First-principles data

ScInTe3 (Cmc21), (010) surface
functional: the study of adsorption in HSE06+D4 (starting from r²SCAN+rVV10's structures)
adsorption energy of S by HSE06+D4: 0.95 eV

Ba7MnAl16O32 (#1)
functional: r2SCAN
density: 3.94 g/cm³
energy above competing phases: 28 meV/atom
cohesive energy: 6.21 eV/atom

ZrO2 (Pca21)
functional: r²SCAN+rVV10
shear modulus: 110 GPa
Young's modulus: 280 GPa
experiment: ZrO2 (baddeleyite, P21/c): shear modulus 97 GPa; ZrO2 (phase not stated): Young's modulus 200 GPa

brookite titanium dioxide (#61), pH: 0
functional: a Pourbaix diagram (r²SCAN, with tabulated energies of ions and oxides)
driving force to decompose in water at pH 0 and 1.23 V: 0.05 eV per atom
share of its atoms other than O and H that dissolve or leave as gas at pH 0 and 1.23 V: 100 %
volume of the solids with oxygen that it turns into at pH 0 and 1.23 V, over its own: 0.0

YAgAl2 (0001) surface (#166)
functional: r2SCAN
adsorption energy of whole H2O in r2SCAN: -0.99 eV

NiSbO4 (#109), neutral O-site vacancy
functional: r²SCAN with the RPA's correction
energy of a vacancy of the most electronegative element with the RPA's correction: 1.90 eV

Fe2AsS3 (#6)
functional: r2SCAN
energy of formation: -0.4 eV per atom

Mg5CdS6 (#12)
functional: r²SCAN, without spin-orbit coupling, over all directions
mean electron mass: 0.38 electron masses